Calculations on ordered ScBr₁.₅Cl₁.₅ [R3] with DFT-HSE06 yield a calculated smallest direct gap of 4.68 eV.
Calculations on Zn₂Si₂O₃(BO₃)₂ [P4̄] with DFT-HSE06 yield a calculated smallest direct gap of 5.49 eV.
Calculations on Ca₂BN₂Cl [R3̄m] with DFT-HSE06 yield a calculated smallest direct gap of 4.58 eV. When Ca2BN2Cl (Pnma) is measured, the band gap is 3.99 eV (powder, diffuse reflectance).
With DFT-r2SCAN, we obtain for SrGaAlO4 [P21] a calculated smallest direct gap of 4.45 eV.
Calculations on ScAsP₄ [P2₁/m] with DFT-HSE06 yield a calculated smallest direct gap of 1.04 eV and a volumetric mass density of 3.53 g/cc.
With DFT-HSE06, we obtain for NaCuZrSe₃ [Pnma] a calculated smallest direct gap of 1.13 eV, a volumetric mass density of 5.05 g/cc and a formation energy ΔEcp relative to the most competing phases of -30 meV per atom. Experimentally, it has an optical gap of 1.0 eV (at an unstated temperature, by diffuse reflectance, on a powder).
Calculations on Tl₂Pb(SeO₄)₂ [R3̄m] with DFT-HSE06 yield a calculated smallest direct gap of 5.06 eV.
Calculations on Na₂BeTiO₄ [Pc] with DFT-HSE06 yield a calculated smallest direct gap of 6.15 eV.